Calculated properties

Within DFT-PBE, WCrP4 (space group Cm, No. 8) (at the lattice parameters of WReP4) is found to have a mean nearest-neighbour distance of 2.290 angstrom and a mean bond length between the Cr site and its 7 nearest neighbours of 2.447 angstrom.

Within DFT-PBE, a sheet of WMoSe4 is found to have a computed VBM–CBM gap of 1.55 eV.

Within DFT-PBEsol, GeHf2O6 (space group C222, No. 21) is found to have an atomic volume of 22.1 Å³ per atom.

Within SevenNet-0 (machine-learned potential), HfSi2O6 (space group C222) (at 12 GPa) is found to have an atomic volume of 15.4 Å³ per atom.

Within PBE0@PBE, BaCaW2O8 (space group I-4) (at 5 GPa) is found to have a computed VBM–CBM gap of 6.80 eV.

cubic LaScO3 was studied in GW (G0W0@PBE), where its computed VBM–CBM gap equals 3.83 eV. In the lab, LaScO3 (Pnma) shows a band gap of 6.0 eV (onset of optical conductivity).

Within rev-vdW-DF2, ZrMoSiGe (space group Pmmm, No. 47) (external pressure of 3 GPa) is found to have an atomic volume of 16.5 Å³ per atom.

RbBr (space group Fm-3m, No. 225) (at the lattice parameters of RbI) was studied in DFT-PBE, where its m_h* (harmonic average over directions) equals 2.102 m0.

TiSiN2O (space group Cc, No. 9) was studied in MACE-MPA-0+D3(BJ) (machine-learned potential) (remark: doubtful: it relaxed to a cell whose proportions differ from the given one's by over 8%), where its frequency of the lowest Γ-point optical mode (negative values denote imaginary frequencies) equals 115.4 cm^-1.

Within DFT-PBE, TmV2Fe10 (space group Immm, No. 71) is found to have a lattice parameter along the a axis of 4.672 angstrom, a unit-cell edge length b of 8.385 angstrom and a length of lattice vector c of 8.465 angstrom.

BaSnZr2O6 (space group Pmm2, No. 25) (biaxial ε_∥ = -2.4%, (010) plane) was studied in DFT-PBE, where its average electron effective mass equals 0.82 m0.

Ba3Fe4As4 (space group Pmmm, No. 47) was studied in DFT-PBE, where its lattice parameter along the a axis equals 4.149 angstrom, its unit-cell edge length b equals 4.426 angstrom and its length of lattice vector c equals 14.06 angstrom.